At the r2SCAN level, K2ZnTe2 (Ibam) shows a bulk modulus of 19 GPa.

At the r2SCAN level, the (112) face of tetragonal cobalt nickel germanide (CoNiGe4) (P4/mmm) (no spin) shows a surface energy of 1.11 J/m2.

At the r2SCAN level, the (0001) face of hexagonal potassium platinum sulfide (K4Pt3S5) (P6_3/mcm) shows a surface energy of 0.19 J/m2.

According to r2SCAN, B2 DyMg (remark: 4f moments left out) has a net moment of 0.00 μB/atom.

At the HSE06 level, hexagonal gallium aluminum oxide (GaAlO3) (P6_3/mmc) shows a calculated least direct gap of 5.10 eV, a calculated band gap with spin-orbit coupling of 5.10 eV, a density of 5.07 g/cm³ and an energy above competing phases of 52 meV/atom. As measured, GaAlO3 (alloy, R-3c) has a band gap of 6.45 eV (film, XPS energy-loss onset).

At the Boltzmann equation in PET-MAD, on a structure that the potential relaxed and DFT didn't level, trigonal CaScHf4Pt4Cu2Sn5Sb (P3m1) (temperature: 300) shows a mean lattice thermal conductivity at 300 K by the Boltzmann equation in a learned potential of 4.36 W/(m K), a lattice thermal conductivity in its best direction at 300 K by the Boltzmann equation in a learned potential of 5.50 W/(m K), a lattice thermal conductivity in its worst direction at 300 K by the Boltzmann equation in a learned potential of 2.07 W/(m K), a ratio of the best direction's lattice thermal conductivity to the worst's at 300 K by the Boltzmann equation in a learned potential of 2.65, a mean lattice thermal conductivity with one isotope of each element at 300 K by the Boltzmann equation in a learned potential of 4.39 W/(m K) and a mean width of the phonons, as a share of their frequency, at 300 K by the Boltzmann equation in a learned potential of 0.83 %.

According to Boltzmann equation in PET-MAD, on a structure that the potential relaxed and DFT didn't, NaCaYZn3O6 (P212121) (temperature: 300) has a mean lattice thermal conductivity at 300 K by the Boltzmann equation in a learned potential of 2.09 W/(m K), a mean lattice thermal conductivity with one isotope of each element at 300 K by the Boltzmann equation in a learned potential of 2.10 W/(m K), a mean width of the phonons, as a share of their frequency, at 300 K by the Boltzmann equation in a learned potential of 4.04 %, a share of the lattice thermal conductivity that is tunnelling between modes at 300 K by the Boltzmann equation in a learned potential of 37.40 %, a share of the heat-carrying phonons' scattering that is by four-phonon collisions at 300 K by the Boltzmann equation in a learned potential of 10.6 % and a free path beyond which half of the heat is carried at 300 K by the Boltzmann equation in a learned potential of 11.9 nm.

According to r2SCAN, the (11-28) face of hexagonal YZnAl intermetallic (P6_3/mmc) has a surface energy of 1.31 J/m2.

According to strained cells' levels (r2SCAN, without spin-orbit coupling), tetragonal thorium aluminum carbide (ThAl4C4) (I4/m) (temperature: 900, bands: hse06, carriers: electrons, doping: 19) has an electrons' deformation potential of 3.3 eV.

According to r2SCAN+U, triclinic nickel oxide (Ni6O7) (P-1) has a bulk modulus of 177 GPa.

At the r2SCAN with independent particles and HSE06's gap, at long wavelengths level, monoclinic Ga3BN4 (Cm) shows a long-wave birefringence by independent particles of 0.039 and a long-wave refractive index by independent particles of 2.22.

According to r2SCAN+U, cubic calcium vanadium oxide (Ca3VO4) (Pm-3m) (temperature: 300) (remark: without scattering by spins) has a lattice thermal conductivity in its best direction at 300 K by the Boltzmann equation in r2SCAN+U of 17.11 W/(m K), a mean lattice thermal conductivity with one isotope of each element at 300 K by the Boltzmann equation in r2SCAN+U of 17.28 W/(m K), a lattice thermal conductivity along a at 300 K by the Boltzmann equation in r2SCAN+U of 17.11 W/(m K), a lattice thermal conductivity along b at 300 K by the Boltzmann equation in r2SCAN+U of 17.11 W/(m K) and a lattice thermal conductivity along c at 300 K by the Boltzmann equation in r2SCAN+U of 17.11 W/(m K).

According to r2SCAN, Ba2Sn17 (Fd-3m) has a net moment of 0.00 μB/atom.

According to r2SCANh, tetragonal palladium gallium telluride (PdGa2Te4) (I4/m) has an energy of formation of -0.43 eV/atom.

At the HSE06 level, β-GaO(OH) shows a density-of-states mass of the electrons in HSE06 of 0.32 mₑ, a complexity factor of the electrons in HSE06 of 1, an electron mass in HSE06, in the lightest direction of 0.30 mₑ, an electron mass in HSE06, in the heaviest direction of 0.35 mₑ, an assured complexity factor of the electrons in HSE06 of 1 and an assured density-of-states mass of the electrons in HSE06 of 0.32 mₑ.

At the r2SCAN level, YCo3O6 (C2/c) shows a volume of 10.7 Å³/atom.

According to r2SCAN+U, monoclinic copper oxide (Cu3O4) (P2_1/c) has an energy of formation of -0.59 eV/atom.

According to r2SCAN+rVV10, the (101) surface of AgCuHgGeTe4 (I-4) has a surface energy of 0.42 J/m2.

At the r2SCAN level, cubic TiVCrAl intermetallic (F-43m) shows a largest atomic moment of 3.17 μB, a magnetisation of 0.00 T and a lead of parallel spins over the best other order of -584 meV per magnetic atom.

According to r2SCAN, NaMg4V3O12 (I-42d) has a volume of 11.3 Å³/atom. In experiments on it, the volume is 11.45 Å³/atom (diffraction).

According to G0W0@r2SCAN, with spin-orbit coupling where it matters, averaged at 300 K, over all directions, Ba2HfO4 (I4/mmm) has a mean hole mass by G0W0 of 1.60 mₑ.

According to Boltzmann equation in r2SCAN+rVV10, CuCdPt2O6 (Cmmm) (temperature: 300) has a mean width of the phonons, as a share of their frequency, in r2SCAN with dispersion forces at 300 K of 0.6 % and a share of the lattice thermal conductivity that is tunnelling between modes at 300 K by the Boltzmann equation in r2SCAN of 0.47 %.

According to HSEsol, Ga4SiTe4 (I-4) has a static permittivity of 12.2.

According to AMSET without the carriers' screening of phonons (r2SCAN's bands fitted to HSE06's, with spin-orbit coupling), triclinic In3AsSe6 (P-1) has a mobility of electrons at 600 K by AMSET of 34 cm²/(V s), a peak power factor with electrons at 600 K by AMSET of 7.1 μW/(cm K²), a Seebeck coefficient with 10¹⁹ electrons per cm³ at 600 K by AMSET of -293 μV/K, a peak figure of merit with electrons at 600 K for an assumed lattice of 0.32, a mobility of electrons at 600 K by AMSET along the second-best axis of 34 cm²/(V s) and a rate at which polar phonons scatter electrons in the pure crystal at 600 K of 145.5 per ps.